{"formula": "In2NiTb", "sg": "Cmcm, No. 63", "xc": "DFT-PBE", "density [g/cm³]": 8.78, "energy above competing phases [meV/atom]": -2, "states at Fermi level [per eV per atom]": 0.49}
{"formula": "PbSr2S3", "sg": "P-3m1, No. 164", "xc": "DFT-HSE06", "calculated band gap [eV]": 2.77}
{"formula": "Hg2PdLa", "sg": "Cmcm, No. 63", "xc": "DFT-PBE", "energy of formation [eV/atom]": -0.61}
{"formula": "AlCsSiO4", "sg": "P6_3, No. 173", "experimental value": "AlCsSiO4 (Pna21): bulk modulus = 42 GPa (293 K, synchrotron powder diffraction to 10 GPa)", "xc": "r²SCAN+rVV10", "bulk modulus [GPa]": 74}
{"formula": "MoMn3O6", "sg": "R-3m, No. 166", "xc": "r²SCAN+U", "energy of formation [eV/atom]": -1.80}
{"formula": "Ra3SiO5", "sg": "I4/mcm, No. 140", "xc": "DFT-r2SCAN", "density [g/cm³]": 8.01, "energy above competing phases [meV/atom]": -3, "cohesive energy [eV/atom]": 5.61}
{"formula": "RuZrCl8", "sg": "P-1, No. 2", "xc": "r²SCAN+rVV10", "net moment [μB/atom]": 0.00}
{"formula": "VMgH4", "sg": "R-3m, No. 166", "xc": "DFT-PBE", "net moment [μB/atom]": 0.16}
{"formula": "TiCuSbTe2", "sg": "P-3m1, No. 164", "xc": "r²SCAN+D4", "volume [Å³/atom]": 25.0}
{"formula": "MoCrLi2S4", "sg": "P2/m, No. 10", "xc": "DFT-r2SCAN", "net moment [μB/atom]": 0.00}
{"formula": "Cd(OH)2", "sg": "Pna21", "xc": "r²SCAN+D3", "net moment [μB/atom]": 0.00}
{"formula": "HgO", "sg": "P3_112, No. 151", "xc": "DFT-HSE06", "calculated least direct gap [eV]": 2.84}
{"formula": "Sr2PI", "sg": "R-3m, No. 166", "xc": "DFT-r2SCAN", "calculated least direct gap [eV]": 2.02}
{"formula": "Ni2VSi2", "sg": "Immm, No. 71", "xc": "DFT-r2SCAN", "net moment [μB/atom]": 0.00}
{"formula": "WAcLuO6", "sg": "P-31c, No. 163", "xc": "DFT-r2SCAN", "volume [Å³/atom]": 15.2}
{"formula": "UH2(BH4)", "sg": "P-3m1", "xc": "DFT-PBE", "density [g/cm³]": 5.60, "energy above competing phases [meV/atom]": 55, "cohesive energy [eV/atom]": 3.40, "states at Fermi level [per eV per atom]": 0.43}
{"formula": "chalcopyrite CdSiP2", "experimental value": "band gap = 2.2 eV", "xc": "r²SCANh", "calculated band gap [eV]": 2.07}
{"formula": "RbNaCoO3", "sg": "Cmcm", "xc": "r²SCAN+U", "largest atomic moment [μB]": 2.13, "magnetisation [T]": 0.00, "lead of parallel spins over the best other order [meV per magnetic atom]": -37}
{"formula": "Mg3Br4Cl2", "sg": "C2/m", "xc": "G0W0 with the Bethe-Salpeter equation (from r²SCAN)", "calculated optical gap by G0W0 and the Bethe-Salpeter equation [eV]": 7.05, "energy of the lowest direct exciton by G0W0 and the Bethe-Salpeter equation [eV]": 7.05, "calculated binding energy of the exciton that the optical gap counts [eV]": 0.48}
{"formula": "MnMoB2", "sg": "I4_1md, No. 109", "case": "spin-unpolarized", "xc": "DFT-r2SCAN", "density [g/cm³]": 7.80, "cohesive energy [eV/atom]": 5.59, "states at Fermi level [per eV per atom]": 1.21}
{"formula": "TiMnSe4", "sg": "P2/m, No. 10", "xc": "r²SCAN+rVV10", "remark": "the magnetic order is undecided", "net moment [μB/atom]": 0.51}
{"formula": "Co2CaO4", "sg": "I4_1/a, No. 88", "xc": "r²SCAN+U", "volume [Å³/atom]": 11.1}
{"formula": "PtHfGe", "sg": "P-62m, No. 189", "xc": "DFT-r2SCAN", "volume [Å³/atom]": 16.9}
{"formula": "FeNa2GeS4", "sg": "I-4, No. 82", "xc": "DFT-r2SCAN", "volume [Å³/atom]": 23.0}
{"formula": "CaCO3", "sg": "P4_1, No. 76", "xc": "DFT-r2SCAN", "net moment [μB/atom]": 0.00}
{"formula": "TaBS", "sg": "R-3m, No. 166", "xc": "r²SCAN+rVV10", "energy of formation [eV/atom]": -1.04}
{"formula": "InCu4Ti", "sg": "F-43m, No. 216", "xc": "DFT-r2SCAN", "largest atomic moment [μB]": 0.90, "magnetisation [T]": 0.00, "size of the spin polarisation at Fermi level [%]": 0.0, "lead of parallel spins over the best other order [meV per magnetic atom]": -4}
{"formula": "Hf2SrO4F2", "sg": "Immm, No. 71", "xc": "r²SCAN+rVV10", "volume [Å³/atom]": 12.2}
{"formula": "FeMgGe", "sg": "P4/nmm, No. 129", "xc": "r²SCAN+rVV10", "density [g/cm³]": 5.33, "energy above competing phases [meV/atom]": 47, "cohesive energy [eV/atom]": 3.77, "states at Fermi level [per eV per atom]": 0.41}
{"formula": "Hg3Cs2Se4", "sg": "Ibam, No. 72", "experimental value": "density = 6.83 g/cm³ (orthorhombic, X-ray density)", "xc": "r²SCAN+rVV10", "density [g/cm³]": 6.81, "energy above competing phases [meV/atom]": -36, "cohesive energy [eV/atom]": 2.38}
{"formula": "Suzuki phase MgLi6F8", "xc": "DFT-r2SCAN", "volume [Å³/atom]": 8.9}
{"formula": "PdCl3", "sg": "P2_1/c, No. 14", "xc": "r²SCAN+rVV10", "volume [Å³/atom]": 22.8}